Formula  Space group  Case  Functional  Remark  Result  lab value
HfTi2N3 (hafnium titanium nitride)  I4/mmm  (100) biaxial strain, ε = +2.4%  SevenNet-0 (machine-learned potential)  -  volume 10.7 Å³ per atom  -
In8TeS3Se4  P3m1  -  PBE+D3  doubtful: it includes the strain energy of another functional's geometry  formation energy -0.55 eV per atom  -
ZrPt3Se8 (zirconium platinum selenide)  C2/m  -  PBE  -  density of states within about 0.4 eV of the Fermi level 0.251 states/eV per atom  -
In7Sb5As2  R3m  -  PBEsol  -  volume 32.8 Å³ per atom  -
Mg2SnGeO6  R3  (11-20) biaxial strain, ε = -2%  MACE-MPA-0 (machine-learned potential)  -  energy relative to the unstrained cell 9.046 meV/atom; mean in-plane stress, positive in tension -6.995 GPa  -
Li3Fe3PdO8 (lithium iron palladium oxide)  R-3m  (0001) biaxial strain, ε = +1.6%  PBEsol  -  calculated band gap 0.00 eV  -
Zn-Ga compound Zn5Ga  P-6m2  uniaxially strained by -3% along [1-100]  PBEsol  -  volume 14.7 Å³ per atom  -
Sb4Se3Te3  Pm  -3% uniaxial deformation along [100], cell otherwise fixed  PET-OMAD-S+D3(BJ) (machine-learned potential)  -  energy relative to the unstrained cell 5.077 meV/atom; uniaxial stress, positive in tension -2.083 GPa  -
CuSn2  I4/mmm  -  PBE+D3(BJ)  -  density 7.971 g/cm³; mean distance to the nearest neighbour 2.854 Å; lattice constant a 3.164 Å; lattice constant c 12.53 Å; mean distance from the Sn site to its 13 nearest neighbours 3.208 Å  -
Co7Zn5BC2  Pmma  -  PBE  -  lattice constant a 10.40 Å; lattice constant b 2.647 Å; lattice constant c 11.36 Å  -
SnSi3Ge4  Cm  -  r²SCAN  -  lattice constant a 14.97 Å; lattice constant b 4.001 Å; lattice constant c 6.953 Å; density 4.441 g/cm³; mean distance to the nearest neighbour 2.431 Å; β of the conventional cell 117.6 °  -
PbGe3Se4  Cm  (010) biaxial strain, ε = -2%  HSE06  -  calculated smallest direct gap 0.459 eV  -
Li2Mn3B2 (lithium manganese boride)  Pbam  -  PBE  -  largest spin moment on one atom 2.100 μB  -
Hg5S4Te  I-4m2  (100) biaxial strain, ε = +1%  LDA  -  volume 26.7 Å³ per atom  -
CrVO4-type iron phosphate  -  -  r²SCAN  not the ground state  volume 10.7 Å³ per atom  FePO4 (P3121): volume = 13.66 Å³/atom (293 K, diffraction)
lead selenide  Cmcm  -  PET-MAD-S 1.6 (machine-learned potential)  doubtful: it includes the strain energy of another functional's geometry  energy relative to the Pm-3m structure -222.1 meV/atom  -
Ca4NiFe8O17 (calcium nickel iron oxide)  P1  -  PBE+U  -  largest spin moment on one atom 4.280 μB  -
Ag-Cu-Ni-Sn compound Ag3CuNi2Sn2  Pm  (001) biaxial strain, ε = -1%  PBEsol  -  longest distance from Ni to its first shell of neighbours 3.045 Å; strain normal to the (001) plane 1.337 %  -
Eu3Pd20Si6 (europium palladium silicide)  Fm-3m  -  PBE+U  -  formation energy -0.70 eV per atom  -
RuNiSi  F-43m  -  PET-OMat-S (machine-learned potential)  -  volume 14.0 Å³ per atom  -
LuGaO3  P63/mmc  -1.2% uniaxial strain along [1-100]  PBEsol  -  lattice constant a 3.390 Å; lattice constant c 11.62 Å; density 8.342 g/cm³; mean distance to the nearest neighbour 1.978 Å; shortest distance from Ga to its first shell of neighbours 1.913 Å; longest distance from Ga to its first shell of neighbours 1.967 Å  unstrained LuGaO3 (phase not stated): density = 8.8 g/cm³
Cs3Bi  Fm-3m  on the lattice of Rb3Bi  PBEsol  -  mean distance to the nearest neighbour 3.860 Å; mean distance from the Cs site to its 8 nearest neighbours 3.860 Å  -
zirconium diselenide  P21/c  -  MACE-MPA-0 (machine-learned potential)  -  energy relative to the P42/nmc structure -152.1 meV/atom  -
antiperovskite Cr3GaN  Pm-3m  -  WC  -  density of states within about 0.2 eV of the Fermi level 1.010 states/eV per atom  -
AlB3N4  Imm2  -  GFN1-xTB (tight binding)  doubtful: it relaxed to a cell whose proportions differ from the given one's by over 8%  volume 11.6 Å³ per atom  -
SbNiS3  C2/m  at 4.5 GPa  rVV10  -  lattice constant a 6.638 Å; lattice constant b 10.58 Å; lattice constant c 5.904 Å; density 4.842 g/cm³; mean distance to the nearest neighbour 2.359 Å  -
TiNbCN  R3m  -  rev-vdW-DF2  -  formation energy -1.17 eV per atom  -
TaNbC2 (tantalum niobium carbide)  R-3m  uniaxially strained by +2% along [11-20]  PBE  -  volume 11.3 Å³ per atom  -
In3GaAs4 (indium gallium arsenide)  P-43m  uniaxially strained by +0.8% along [111]  vdW-DF-cx  -  volume 27.8 Å³ per atom  -
MgCdZn4O6 (magnesium cadmium zinc oxide)  P3m1  -  mBJ  -  hole mass (harmonic mean over directions) 1.393 m_e  -
YSc6N7  C2/m  -1% biaxial strain in the (010) plane  PBEsol  -  lattice constant a 13.84 Å; lattice constant b 3.220 Å; lattice constant c 7.776 Å; density 4.724 g/cm³; mean distance to the nearest neighbour 2.206 Å; shortest distance from Y to its first shell of neighbours 2.306 Å  -
LuScTa2O8 (lutetium scandium tantalum oxide)  Cm  -  PBEsol  -  mean distance from the Lu site to its 7 nearest neighbours 2.315 Å  -